Simulation summary

Calculations on Rb2LaBiTe4 [P2/m] with CAM-B3LYP yield a theoretical band gap of 4.35 eV.
Calculations on monoclinic Cd1 Ga4 O8 Zn1 [C2/m] (+1.2% shear strain between [001] and [010]) with r2SCAN+D3(BJ)-ATM yield a theoretical band gap of 1.63 eV.
Calculations on orthorhombic Ti1 W1 [Amm2] with r²SCAN yield a unit-cell parameter a of 4.472 Å, a lattice parameter b of 6.388 Å, a length of lattice vector c of 9.001 Å, a calculated density of 11.97 g/cm3 and a nearest-neighbor distance averaged over all atoms of 2.717 Å.
Calculations on Na2ZnSnSe3S [Cm] with r²SCAN yield a mean nearest-neighbour (NN) distance of sulfur for a coordination number of 4 of 2.563 Å and a mean nearest-neighbour (NN) distance of selenium for a coordination number of 4 of 2.672 Å.
With optB88-vdW, we obtain for orthorhombic Al1 Ga1 Ru1 [Cmcm] (remark: doubtful: it includes the strain energy of another functional's geometry) a ΔE$_{f}$ of -0.47 eV atom⁻¹.
With PET-OMat-S (machine-learned potential), we obtain for rhombohedral Cd6 S7 Zn1 [R3m] (remark: without LO-TO splitting) a highest Γ-point phonon frequency of 304 cm⁻¹.
Calculations on NbMoS3Se [P3m1] (-0.75% uniaxial strain along [11-20]) with GFN1-xTB (tight binding) (remark: doubtful: it relaxed to a cell whose proportions differ from the given one's by over 8%) yield a theoretical band gap of 0.00 eV.
Calculations on coloradoite (mercuric telluride) with r²SCAN yield a lattice thermal conductivity (κ$_{xx}$ + κ$_{yy}$ + κ$_{zz}$)/3 at 300 K of 1.287 W/(m K) and a directionally averaged lattice thermal conductivity at 300 K without isotope scattering of 1.290 W/(m K). In experiments on HgTe (F-43m), the thermal conductivity is 2 W/(m K) (298 K, undoped).
With HSE12, we obtain for tetragonal K1 Na1 Te2 Zn1 [I$\bar{4}$m2] a theoretical band gap of 2.07 eV.
Calculations on orthorhombic Al3 As1 Ga2 P4 [Imm2] (+2.4% biaxial strain in the (010) plane) with HISS yield a theoretical direct band gap of 2.422 eV.
With GGA-PBEsol, we obtain for orthorhombic Al1 As4 Ga2 In1 [Amm2] (-2% uniaxial strain along [100]) (remark: without LO-TO splitting) a highest Γ-point phonon frequency of 353 cm⁻¹.
Calculations on cubic Ni4 Pd1 Sc1 [F$\bar{4}$3m] (+3% uniaxial strain along [110], other dimensions held) with r²SCAN (remark: without LO-TO splitting) yield a highest Γ-point phonon frequency of 345 cm⁻¹.
With r2SCAN+SOC, we obtain for HfTe [I41md] (+6.75% shear strain between [110] and [001]) a strain energy per atom of 17.44 meV/atom and a τ$_{shear}$ of 3.567 GPa.
With r²SCAN, we obtain for triclinic Hg4 Pb2 S3 Se3 [P1] (remark: without LO-TO splitting) a highest Γ-point phonon frequency of 266 cm⁻¹.
Calculations on Ga4AlP3As2 [R3m] (+1.5% biaxial strain in the (10-10) plane) with GGA-PBEsol (remark: without LO-TO splitting) yield a highest Γ-point phonon frequency of 414 cm⁻¹.
Calculations on AlB2-type scandium diboride with r²SCAN yield a volume of 10.1 Å^3/atom. Measurements on it find a volume of 10.08 Å³/atom (diffraction).